Computed values

YMo4N5 in P4/mmm, +3% uniaxial strain along [001], other dimensions held | PBEsol | mean nearest-neighbour distance 1.952 Å | distance from molybdenum to the closest atom in its first coordination shell 1.903 Å | maximum distance from Mo to its first-shell neighbors 1.947 Å
Y2Hf2O7 pyrochlore, +2% [001] uniaxial strain, lateral dimensions fixed | r2SCAN | mean nearest-neighbour distance 2.124 Å | distance from oxygen to the closest atom in its first coordination shell 2.065 Å | maximum distance from O to its first-shell neighbors 2.275 Å
zinc blende CdS, [001], [110] shear strain component = +4.5% | PBEsol | mean nearest-neighbour distance 2.522 Å | distance from sulfur to the closest atom in its first coordination shell 2.522 Å | maximum distance from S to its first-shell neighbors 2.533 Å
InGa4P5 in I-4, lattice fixed to that of InGa4As5 | PBEsol | mean nearest-neighbour distance 2.467 Å | average nearest-neighbor distance at the 4-coordinate P site 2.490 Å
NbO2 in P42/mnm, lattice fixed to that of TiO2 | PBEsol | mean nearest-neighbour distance 1.922 Å | average nearest-neighbor distance at the 6-coordinate Nb site 1.961 Å
CeCu2SiGe in I4mm, +1.6% biaxial strain in the (100) plane, other dimensions held | PBEsol | mean nearest-neighbour distance 2.542 Å | distance from copper to the closest atom in its first coordination shell 2.370 Å | maximum distance from Cu to its first-shell neighbors 2.464 Å
GdYBr6, two-dimensional structure, +1% equibiaxial in-plane strain | PBE | mean nearest-neighbour distance 2.824 Å | vertical distance between the top and bottom atoms 3.236 Å | distance from bromine to the closest atom in its first coordination shell 2.820 Å | maximum distance from Br to its first-shell neighbors 2.853 Å
brucite MgH2O2 in P-3m1, +2.25% shear strain between [0001] and [1-100] | PBE+D3(BJ) | mean nearest-neighbour distance 1.196 Å | distance from magnesium to the closest atom in its first coordination shell 2.093 Å | maximum distance from Mg to its first-shell neighbors 2.098 Å
Ti4Fe2O in C2/m, +1.5% (001) biaxial strain, out-of-plane dimension fixed | PBE (remark: doubtful) | mean nearest-neighbour distance 2.025 Å | distance from iron to the closest atom in its first coordination shell 1.943 Å | maximum distance from Fe to its first-shell neighbors 1.943 Å
MgZn4CdO6 in P3m1, +1.6% (0001) biaxial strain, out-of-plane dimension fixed | PBE | mean nearest-neighbour distance 2.026 Å | distance from zinc to the closest atom in its first coordination shell 1.997 Å | maximum distance from Zn to its first-shell neighbors 2.049 Å
h-BN in P63/mmc, [11-20], [1-100] shear strain component = +2.25% | rev-vdW-DF2 | mean nearest-neighbour distance 1.441 Å | distance from nitrogen to the closest atom in its first coordination shell 1.441 Å | maximum distance from N to its first-shell neighbors 1.458 Å
Cd2Sn3O8 in C2/m, lattice fixed to that of Zn2Sn3O8 | PBEsol | mean nearest-neighbour distance 2.042 Å | average nearest-neighbor distance at the 5-coordinate Cd site 2.197 Å
Ga3AlP4 in P3m1, +2% [0001] uniaxial strain, lateral dimensions fixed | PBEsol | mean nearest-neighbour distance 2.366 Å | distance from phosphorus to the closest atom in its first coordination shell 2.364 Å | maximum distance from P to its first-shell neighbors 2.408 Å
Ge2PtS3Se3, two-dimensional structure, +1% equibiaxial in-plane strain | PBE | mean nearest-neighbour distance 2.456 Å | vertical distance between the top and bottom atoms 3.057 Å | distance from germanium to the closest atom in its first coordination shell 2.421 Å | maximum distance from Ge to its first-shell neighbors 2.590 Å
Hg2Zn2TeSe3 in Fmm2, lattice fixed to that of Cd2Zn2TeSe3 | PBE | mean nearest-neighbour distance 2.566 Å | average nearest-neighbor distance at the 4-coordinate Hg site 2.728 Å
Sn2SSe in Pmn21, +1% [001] uniaxial strain, lateral dimensions fixed | rev-vdW-DF2 | mean nearest-neighbour distance 2.715 Å | distance from sulfur to the closest atom in its first coordination shell 2.640 Å | maximum distance from S to its first-shell neighbors 2.711 Å
LaFe2AsN in Cmcm, +2% (100) biaxial strain, out-of-plane dimension fixed | PBEsol | mean nearest-neighbour distance 2.083 Å | distance from arsenic to the closest atom in its first coordination shell 2.459 Å | maximum distance from As to its first-shell neighbors 2.466 Å
FeS, two-dimensional structure | PBE | mean nearest-neighbour distance 2.180 Å | vertical distance between the top and bottom atoms 2.457 Å | length of lattice vector a 3.601 Å | average nearest-neighbor distance at the 4-coordinate S site 2.180 Å
CuPt-ordered In2AsSb, [1-100], [11-20] shear strain component = +3.6% | PBE | mean nearest-neighbour distance 2.723 Å | distance from antimony to the closest atom in its first coordination shell 2.813 Å | maximum distance from Sb to its first-shell neighbors 2.872 Å
Ba2SrSn3O9 in P4/mmm, +3% (001) biaxial strain, out-of-plane dimension fixed | PBEsol | mean nearest-neighbour distance 2.252 Å | distance from barium to the closest atom in its first coordination shell 2.962 Å | maximum distance from Ba to its first-shell neighbors 2.989 Å
Re2SSe3, two-dimensional structure | PBE | mean nearest-neighbour distance 2.459 Å | vertical distance between the top and bottom atoms 3.554 Å | length of lattice vector a 3.132 Å | unit-cell parameter b 5.901 Å | average nearest-neighbor distance at the 6-coordinate Re site 2.520 Å
WS2 in P63/mmc, +4.5% (0001) biaxial strain, out-of-plane dimension fixed | PBE+D3(BJ) | mean nearest-neighbour distance 2.441 Å | distance from tungsten to the closest atom in its first coordination shell 2.441 Å | maximum distance from W to its first-shell neighbors 2.441 Å
AlPO4 in I-4 | r2SCAN (remark: doubtful) | mean nearest-neighbour distance 1.559 Å
HfZrNbSe6, two-dimensional structure, -0.75% equibiaxial in-plane strain | PBE | mean nearest-neighbour distance 2.642 Å | vertical distance between the top and bottom atoms 3.258 Å | distance from zirconium to the closest atom in its first coordination shell 2.691 Å | maximum distance from Zr to its first-shell neighbors 2.691 Å
BaSrRu2O6 in Imm2, +1% (001) biaxial strain, out-of-plane dimension fixed | PBE | mean nearest-neighbour distance 2.145 Å | distance from barium to the closest atom in its first coordination shell 2.664 Å | maximum distance from Ba to its first-shell neighbors 3.040 Å
HfNbCr2Mo4 in P4/mmm, +2% [001] uniaxial strain, lateral dimensions fixed | r2SCAN | mean nearest-neighbour distance 2.718 Å | distance from niobium to the closest atom in its first coordination shell 2.708 Å | maximum distance from Nb to its first-shell neighbors 2.708 Å
LaHg2 in P6/mmm, lattice fixed to that of LaGa2 | PBEsol | mean nearest-neighbour distance 2.744 Å | average nearest-neighbor distance at the 3-coordinate Hg site 2.467 Å
InAlSb2 in P3m1, lattice fixed to that of InGaSb2 | PBEsol | mean nearest-neighbour distance 2.703 Å | average nearest-neighbor distance at the 4-coordinate Al site 2.693 Å
antiperovskite Co3ZnN | PBE | mean nearest-neighbour distance 2.027 Å | length of lattice vector a 3.743 Å | average nearest-neighbor distance at the 2-coordinate Co site 1.872 Å [measured: a = 3.764 Å]
BiSb3Te6 in R3m, +1% biaxial strain in the (0001) plane, other dimensions held | PBE+D3(BJ) | mean nearest-neighbour distance 3.062 Å | distance from bismuth to the closest atom in its first coordination shell 3.071 Å | maximum distance from Bi to its first-shell neighbors 3.246 Å
NbWTiS6, two-dimensional structure | PBE | mean nearest-neighbour distance 2.439 Å | vertical distance between the top and bottom atoms 3.164 Å | length of lattice vector a 3.277 Å | unit-cell parameter b 17.20 Å | average nearest-neighbor distance at the 6-coordinate Ti site 2.449 Å
Cu7Zn in P2/m, +1.6% (001) biaxial strain, out-of-plane dimension fixed | PBE | mean nearest-neighbour distance 2.588 Å | distance from copper to the closest atom in its first coordination shell 2.575 Å | maximum distance from Cu to its first-shell neighbors 2.644 Å